DFT results

Within LDA, InPdY (F-43m) is found to have an E<sub>form</sub> of -0.70 eV atom⁻¹.

Within PBEsol, Ba<sub>8</sub>H<sub>2</sub>OSb<sub>4</sub> (I4/mmm) is found to have an E<sub>form</sub> of -1.18 eV atom⁻¹.

In4Ga4S3Se5 (P3m1) (+4.5% shear strain between [1-100] and [0001]) was studied in PBE+D3(BJ), where its computed energy gap equals 0.58 eV.

Within PBEsol, VO2 (I4/mmm) is found to have a magnetic moment of 0.32 μB per atom.

Within PBEsol+SOC, NbMoC2 (Pmm2) (-0.5% biaxial strain in the (001) plane) is found to have a mean density of states in a window of roughly ±0.2 eV centred on E<sub>F</sub> of 0.635 states/eV per atom and a mean magnitude of the group velocity on the Fermi surface of 3.526 10⁵ m/s.

Within MS2, BaHg (Pm-3m) (remark: doubtful: it includes the strain energy of another functional's geometry) is found to have an E<sub>form</sub> of -0.54 eV atom⁻¹.

Within PBEsol, cubic perovskite cesium strontium fluoride is found to have an average electron effective mass of 0.46 m₀.

GeSiTaZr (Pmm2) was studied in PET-OMat-S (machine-learned potential) (remark: without LO-TO splitting), where its ω<sub>max</sub>(Γ) equals 332 1/cm.

ordered Mg<sub>0.5</sub>Zn<sub>0.5</sub>S<sub>5</sub> (C2/m) was studied in PBE+D3(BJ) (remark: doubtful), where its average electron effective mass equals 1.55 m₀.

Within PBEsol, SnHfSi2O8 (Imm2) (+1.6% biaxial strain in the (001) plane) is found to have a computed smallest direct gap of 2.771 eV.

ordered Ge<sub>0.4</sub>Si<sub>0.6</sub> (C2/m) (biaxially strained by +1.2% in the (001) plane) was studied in GFN1-xTB (tight binding), where its orientationally averaged effective hole mass (harmonic average) equals 0.228 m₀, its energy relative to the unstrained structure equals 2.591 meV/atom and its average in-plane stress (σ<sub>xx</sub> + σ<sub>yy</sub>)/2 (tensile > 0) equals 1.484 GPa.

B<sub>2</sub>Nb<sub>2</sub>Ta (P4/mbm) (biaxially strained by +4.5% in the (001) plane) was studied in PET-OMAD-S (machine-learned potential), where its energy relative to the unstrained structure equals 65.60 meV/atom and its average in-plane stress (σ<sub>xx</sub> + σ<sub>yy</sub>)/2 (tensile > 0) equals 17.91 GPa.

Within PBE, Ti4MoCN4 (R3m) is found to have a theoretical density of 6.027 g/cc, an average nearest-neighbor distance of 2.121 Å, a unit cell dimension a of 3.016 Å, a lattice constant c of 37.31 Å and a mean bond length between the Mo site and its 6 nearest neighbours of 2.189 Å.

Within PBEsol, ordered SrHf<sub>0.5</sub>Ti<sub>0.5</sub>O<sub>3</sub> (I4/m) is found to have a V/N of 12.6 A^3/atom.

Within MS2, ordered Sn<sub>0.25</sub>Ge<sub>0.375</sub>Si<sub>0.375</sub> (Pm) (remark: doubtful: it includes the strain energy of another functional's geometry) is found to have an E<sub>form</sub> of 0.13 eV atom⁻¹.

bismuth oxyselenide (I4/mmm) (+4.5% [001] uniaxial strain) was studied in LDA, where its V/N equals 18.2 A^3/atom. Experimentally, unstrained Bi2O2Se (I4/mmm) has a volume of 18.49 Å³/atom (diffraction).

Within MACE-MPA-0 (machine-learned potential), YScIn2N4 (Cmmm) is found to have a V/N of 13.1 A^3/atom.

Within GLLB-SC, zinc-blende cadmium telluride (F-43m) (2 GPa) is found to have an average electron effective mass of 0.09 m₀. Experimentally, CdTe (F-43m) at ambient pressure has an electron mass of 0.096 m_e.

Within LDA, ordered W<sub>0.5</sub>Mo<sub>0.5</sub> (Cmmm) is found to have a V/N of 15.2 A^3/atom.

ordered Mg<sub>0.5</sub>Zn<sub>0.5</sub>Se (P3m1) was studied in LAK (remark: doubtful: it includes the strain energy of another functional's geometry), where its E<sub>form</sub> equals -1.16 eV atom⁻¹.

H<sub>6</sub>LiSrTi (F-43m) (uniaxial ε_[111] = -3%, ε<sub>⊥</sub> = 0) was studied in PET-OMat-S+D3(BJ) (machine-learned potential), where its energy relative to the unstrained structure equals 2.410 meV/atom and its σ (uniaxial, tension positive) equals -2.138 GPa.

Within PET-OMAD-S (machine-learned potential), C<sub>2</sub>SiTi (P6<sub>3</sub>mc) is found to have a frequency of the lowest Γ-point optical mode (negative values denote imaginary frequencies) of 105.0 1/cm.

Within SevenNet-0 (machine-learned potential), AlInMgO<sub>4</sub> (R3m) (-1% [1-100] uniaxial strain) is found to have an energy relative to the unstrained structure of 0.534 meV/atom and a σ (uniaxial, tension positive) of -1.467 GPa.

Within PBE+D3(BJ), sulfur (P3<sub>2</sub>21) (-3% [1-100] uniaxial strain) (remark: doubtful) is found to have a unit cell dimension a of 4.200 Å.

CdCuGaO<sub>3</sub> (P3m1) (8 GPa) was studied in AM05+U, where its computed energy gap equals 0.00 eV.

Within SevenNet-l3i5 (machine-learned potential), BaClNSr (R3m) is found to have a frequency of the lowest Γ-point optical mode (negative values denote imaginary frequencies) of 73.07 1/cm.

Within rigid-ion Morse (force field), MgO<sub>3</sub>Zn<sub>2</sub> (P6<sub>3</sub>mc) (+2.4% [1-100] uniaxial strain) is found to have an energy relative to the unstrained structure of 1.971 meV/atom and a σ (uniaxial, tension positive) of 2.291 GPa.

Within PET-OMat-S (machine-learned potential), MgO (F-43m) is found to have an isotropic aggregate V<sub>P</sub> of 8.212 km/s, a transverse elastic wave velocity in the polycrystal of 4.396 km/s and a Θ<sub>D</sub> (elastic) of 633.5 K. In experiments on MgO (Fm-3m), the transverse speed of sound is 6.05 km/s (298 K) and the Debye temperature is 946 K (calorimetric, low-temperature limit). In experiments on MgO (rock salt, Fm-3m), the longitudinal speed of sound is 9.707 km/s (300 K, Hill average from single-crystal constants, ultrasonic pulse).

alpha-tungsten was studied in LAK, where its bulk modulus equals 304 GPa. Experiment gives it a bulk modulus of 323 GPa (bcc).

O<sub>9</sub>Pb<sub>3</sub>Ti<sub>2</sub>Zr (Pmm2) (biaxially strained by +1% in the (001) plane) was studied in PBE (remark: doubtful), where its average electron effective mass equals 1.25 m₀.

Within PBE, ordered W<sub>0.25</sub>Mo<sub>0.75</sub>N (P-3m1) (biaxially strained by +4.5% in the (0001) plane) is found to have a V/N of 10.8 A^3/atom.

Cr<sub>3</sub>N<sub>2</sub>Ti (Imm2) (at the lattice parameters of TiMo<sub>3</sub>N<sub>2</sub>) was studied in AM05 (remark: doubtful), where its mean density of states in a window of roughly ±0.2 eV centred on E<sub>F</sub> equals 1.064 states/eV per atom.